Task: estimate the HSE06 result for the molybdenum chromium aluminum carbide MoCr₃Al₂C₂ (space group P3m1, trigonal).
Answer: compression modulus 219 GPa

Q: What does HSE06+D3(BJ) give for Bi₄SSeTe₄ (space group Cm, monoclinic)?
A: The effective mass of electrons is 0.16 m0.

Task: estimate the PBEsol+SOC result for LuGaH4F2 (space group I4/mmm).
Answer: calculated lowest direct band-gap energy E_dir 3.050 eV

Q: What does vdW-DF-cx give for Nb₂WS₂Te₄ (space group P3m1, trigonal)?
A: The N(E) within ~0.2 eV of E_F is 0.950 states/eV per atom.

Task: estimate the LDA result for C₂H₄N₄ (space group P2₁/c, monoclinic).
Answer: calculated electronic band gap 4.6 eV

Task: estimate the optB88-vdW result for Pd₈Si₂Bi (space group C2/m, monoclinic) (remark: doubtful: it includes the strain energy of another functional's geometry).
Answer: formation energy -0.4 eV/atom

Q: What does r2SCAN give for UBi (space group Fm-3m)?
A: The N(E) within ~0.2 eV of E_F is 0.623 states/eV per atom, the Fermi velocity averaged over the Fermi surface is 1.715 10⁵ m/s, the spin polarisation near the Fermi level is 83.92 % and the largest local spin magnetic moment μ_spin is 2.781 μ_B.
When it is measured, the ordered moment is 3 μB (for U).

Task: estimate the HSE06 result for Ni2FeGaN (space group P4/mmm).
Answer: lowest optical-branch frequency at the BZ center (negative for an imaginary mode) 20.11 cm^-1

Task: estimate the LDA result for the strontium magnesium phosphide SrMg₅P₄ (space group P3̄m1, trigonal).
Answer: calculated lowest direct band-gap energy E_dir 1.730 eV

Task: estimate the r2SCAN0 result for In4Al2P3As3 (space group P3m1).
Answer: calculated lowest direct band-gap energy E_dir 2.302 eV

Q: What does HSE06 give for MnN₂Se₂ (space group P3̄m1, trigonal) (+3% biaxial (0001) strain at constant perpendicular cell length)?
A: The magnetic moment is 0.6 μB/atom.

Task: estimate the PET-OMat-S (machine-learned potential) result for ZrTiPd2Si2 (space group I-4).
Answer: average volume per atom 18 Å³ per atom

Q: What does r2SCAN give for the barium calcium manganese oxide BaCaMnO₄ (space group I4mm, tetragonal)?
A: The magnetic moment is 0.0 μB/atom.

Task: estimate the r2SCAN result for the manganese cobalt boride MnCo₂B₄ (space group Immm, orthorhombic) (AFM ↑↑↓↓).
Answer: largest local spin magnetic moment μ_spin 2.100 μ_B

Task: estimate the r2SCAN result for the lithium actinium iron hydride LiAcFeH₆ (space group P3m1, trigonal).
Answer: average volume per atom 10 Å³ per atom

Task: estimate the PBEsol+DMFT result for the zirconium nickel gallium nitride Zr₄NiGaN₂ (space group P6̄m2, hexagonal) ((0001) biaxial strain, ε = -1.5%).
Answer: calculated electronic band gap 0.0 eV